Computed values

Compound  Space group  System  Theory  Remark  Result  experimental value
perovskite KTaO$_{3}$  -  -  DFT (r2SCAN)  -  B$_{0}$ 209 GPa  bulk modulus = 230 GPa
cadmium calcium oxide (Cd$_{3}$CaO$_{4}$)  Cmmm  biaxially strained by +1% in the (001) plane, cell otherwise fixed  DFT (PBEsol)  doubtful: the gap is so narrow that the bands may be crossed or inverted  calculated band gap 0.13 eV  -
AuBSe$_{2}$  I-42d  -  DD-r2SCANH  -  photon energy at which the absorption coefficient reaches 10 μm⁻¹ 2.611 eV; reflectance at 589 nm 32.41 %; real part of the complex refractive index at 589 nm 3.638; k (589 nm) 0.134; real part of the complex refractive index at 193 nm 2.147; k (193 nm) 1.508  -
MoCo3  P-6m2  -  DFT (PBEsol)  -  M$_{orb}$ for the most magnetic atomic species 0.077 Bohr magnetons  -
zirconium ruthenium nitride (Zr$_{4}$RuN$_{4}$)  I4/m  -  DFT (PBEsol)  -  near-Fermi-level density of states (DOS, window half-width ≈ 0.2 eV) 0.452 states/eV per atom  -
lead tin telluride (PbSn$_{5}$Te$_{6}$)  C2/m  -  TM  doubtful: the cell isn't fully relaxed  formation energy per atom -0.32 eV/atom  -
tungsten carbide (WC)  P4/nmm  -  DFT (PBEsol)  -  B$_{0}$ 386 GPa  WC (WC-type (Bh), P-6m2): bulk modulus = 384 GPa (given as compressive modulus)
monoclinic ZrO$_{2}$  -  under +6.75% shear between [100] and [010]  DFT (r2SCAN)  -  calculated band gap 4.11 eV  unstrained ZrO2 (P21/c): band gap = 5.5 eV
lithium nickel antimonide (LiNi$_{4}$Sb$_{2}$)  R-3m  -  DFT (PBEsol)  -  crystal density 7.501 g/cm3; mean nearest-neighbour (NN) spacing 2.498 angstrom; lattice parameter a 4.058 angstrom; length of lattice vector c 22.59 angstrom; mean distance between the lithium site and the 14 closest atoms 3.215 angstrom  -
AgCuS  Cmcm  -  BLYP  -  hole effective mass (harmonic mean over directions) 0.464 m_e  -
AgBi3S5  C2/m  -  r2SCANh  -  calculated minimum vertical band gap 1.215 eV  band gap = 0.6 eV (polycrystal, 295 K, diffuse reflectance absorption edge)
BaMg2LaFe  P4/mmm  P4/mmm order  LAK  -  calculated band gap 0.00 eV  -
Y$_{3}$Tl intermetallic  Pm-3m  -0.75% biaxial strain parallel to (111)  DFT (PBEsol)  without LO-TO splitting  highest Γ-point phonon frequency 177 cm-1  -
Mg$_{3}$NiAu$_{2}$ intermetallic  P4/mmm  -  DFT (PBEsol)  -  lowest zone-center optical phonon frequency (negative if imaginary) 61.98 cm-1  -
NiO  Fm-3m  -  PBEsol+DMFT  -  max. long-lived d moment (PM state) 1.885 Bohr magnetons; maximum equal-time d-shell moment 1.913 Bohr magnetons  -
barium cobalt silver nitride (Ba$_{2}$CoAgN)  P4/mmm  -  MACE-MPA-0 (machine-learned potential)  -  volume per atom 24.9 Å3/atom  -
Cs$_{2}$Pb$_{2}$STe$_{2}$  C2/m  -  hybrid DFT (HSE06)  -  formation energy per atom -0.78 eV/atom  -
MnFeSn intermetallic  Pnma  -  SevenNet-l3i5 (machine-learned potential)  -  volume per atom 15.3 Å3/atom  -
yttrium nickel aluminum silicide (YNiAl$_{4}$Si$_{2}$)  R-3m  -  DFT (PBEsol)  -  stiffness matrix element C33 165.0 GPa; stiffness matrix element C44 61.50 GPa; Poisson's ratio (Hill) 0.248; longitudinal acoustic velocity (polycrystalline average) 6.912 km/s; polycrystalline shear wave velocity 4.003 km/s; θ$_{D}$ from the mean sound velocity 506.5 K  -
tin zinc selenide (SnZnSe$_{2}$)  I-42d  -  optB86b-vdW  -  volume per atom 25.3 Å3/atom  -
LaZnSi2  P21/m  +0.75% uniaxial strain along [100]  DFT (r2SCAN)  -  distance from zinc to the furthest atom in its first coordination sphere 2.541 angstrom; mean ε$_{trans}$ -0.194 %  -
FeAlSi  C2/m  -  DFT (PBEsol)  -  near-Fermi-level density of states (DOS, window half-width ≈ 0.2 eV) 0.751 states/eV per atom  -
C$_{8}$H$_{10}$N$_{14}$O$_{4}$  P-1  -1% biaxial strain parallel to (001)  r2SCAN+D3(BJ)  -  hole effective mass (harmonic mean over directions) 1.749 m_e; strain energy per atom 0.188 meV atom⁻¹; average in-plane normal stress (+ tensile, − compressive) -0.325 GPa  -
yttrium indium carbide (YIn$_{3}$C$_{3}$)  P6$_{3}$/mmc  -  DFT (PBEsol)  -  hole effective mass (harmonic mean over directions) 0.164 m_e; isotropic shear modulus μ (Hill approximation) 81.33 GPa; Hill-averaged Young's modulus 199.7 GPa; stiffness matrix element C11 262.9 GPa; stiffness matrix element C12 88.49 GPa  -